DFT results

r2SCAN meta-GGA run on K2B4O5(OH)4·H2O (P-1) finished: elastic constant (C44) = 15.2 GPa, elastic constant (C55) = 12.1 GPa, elastic constant (C66) = 13.6 GPa, elastic constant (C14) = -1.7 GPa, elastic constant (C15) = -4.3 GPa, elastic constant (C16) = 1.0 GPa
r²SCAN+rVV10 run on Rb5PdAs2 (P63/mmc) finished: field gradient Vzz (As) = -7.21 ×10²¹ V/m², field gradient's asymmetry (As) = 0.00, quadrupole coupling size (As) = 54.2 MHz, highest NQR line (As) = 27.1 MHz
r2SCAN meta-GGA run on CuWO₄ (P-1) finished: gap slope with pressure = -42.8 meV/GPa, calculated gap slope with log volume = 3.03 eV, log moment slope with log volume = 0.10, hydrostatic bulk modulus = 70.8 GPa; vs experiment: bulk modulus 139 GPa (triclinic cuproscheelite, high-pressure powder x-ray diffraction)
r²SCAN+rVV10 run on (NH₄)₂InF₅ (C2/c) finished: energy of formation = -1.5 eV/atom
r2SCAN meta-GGA run on Cr₂N (I4₁/amd) finished: largest spin moment within a sphere = 2.40 μB, best other order less best altermagnet = -38 meV per magnetic atom
r2SCAN meta-GGA run on Rb₂GdInO₄ (P-3m1) finished: electrons per atom (filled shells, Rb 4p) = 5.9, band centre from the valence band top (filled shells, Rb 4p) = -10.21 eV, electrons per atom (filled shells, Gd 5d) = 1.3, band centre from the valence band top (filled shells, Gd 5d) = -1.86 eV, electrons per atom (filled shells, Gd 4f) = 7.1, band centre from the valence band top (filled shells, Gd 4f) = -1.88 eV
r2SCAN meta-GGA run on TiPdCu (Pnma) finished: states at the Fermi level per eV per atom of its element (Ti 3d) = 0.82, states at the Fermi level per eV per atom of its element (Pd 4d) = 0.087, states at the Fermi level per eV per atom of its element (Cu 3d) = 0.071
r2SCAN meta-GGA run on Sc₅CP₂ (Pbam) (remark: metallic, and in good metals electrons carry most of the heat) finished: bulk over shear modulus = 1.47, longitudinal sound speed = 7.32 km/s, transverse sound speed = 4.38 km/s, mean sound speed = 4.84 km/s, Debye temperature = 560 K, minimum lattice thermal conductivity = 1.3 W/(m K)
r2SCAN meta-GGA run on HfPd₆Ge (Cmmm) finished: quadrupole coupling size (Ge) = 19.7 MHz, highest NQR line (Ge) = 3.22 MHz
r²SCAN+rVV10 run on Rb₂Te₂Se₃ (C2/m) finished: electrons per atom (filled shells, Se 4p) = 4.7, band centre from the Fermi level (filled shells, Se 4p) = -2.48 eV
r2SCAN meta-GGA run on TlTcF₆ (R-3m) finished: volume = 16 Å³/atom
r²SCAN shifted to the HSE06 gap run on NiInCr₄Se₈ (F-43m) finished: direct absorption at 589 nm = 21 per μm, efficiency of an ideal solar cell 0.5 μm thick by direct absorption = 29.7 %
r2SCAN meta-GGA run on LuIr₃B₂ (P6/mmm) finished: nearest neighbours (Ir–B) = 2.20 Å, nearest neighbours (Lu–Lu) = 3.11 Å
r2SCAN meta-GGA run on Ca₂RuGa₂ (Immm) finished: mean Bader basin volume (Ca) = 14.8 Å³, mean Bader basin volume (Ru) = 31.4 Å³, mean Bader basin volume (Ga) = 24.5 Å³
r²SCAN+rVV10 run on CaBi₂S₄ (Cmcm) finished: nearest neighbours (Bi–S) = 2.71 Å, nearest neighbours (Ca–S) = 2.78 Å
r2SCAN meta-GGA run on Fe₁₄CoAl (Cmmm) finished: mean Bader basin volume (Fe) = 12.0 Å³, mean Bader basin volume (Co) = 12.3 Å³, mean Bader basin volume (Al) = 7.7 Å³
r2SCAN meta-GGA run on Sr₃Ca₂Mg (Cmmm) finished: absorption of a small sphere in water (400 to 700 nm) = 64 μm²/μm³, absorption of a small sphere in water (700 to 1350 nm) = 6.9 μm²/μm³
HSE06 hybrid DFT run on RbEuBr₃ (I4/mcm) finished: calculated band gap = 2.9 eV
r2SCAN meta-GGA run on Sc₃Ni₂Rh (P4/mmm) finished: nearest neighbours (Sc–Ni) = 2.73 Å, nearest neighbours (Sc–Rh) = 2.77 Å
r2SCAN meta-GGA run on Hf₃VP₄ (P3m1) finished: states at the Fermi level = 0.26 per eV per atom
r2SCAN meta-GGA run on PdAl₄Si (R-3m) finished: mean interband ε2 from 800 to 2500 nm = 29
r2SCAN meta-GGA run on Ta₂NiB₂ (P4/mbm) finished: energy of formation = -0.7 eV/atom
r2SCAN meta-GGA run on YMg₂Co (Cmcm) finished: mean Bader charge (Y) = 1.32 e, mean Bader charge (Mg) = 1.02 e, mean Bader charge (Co) = -3.36 e
r2SCAN meta-GGA run on FrAl₅S₈ (C2/m) finished: mean electron mass = 0.63 m_e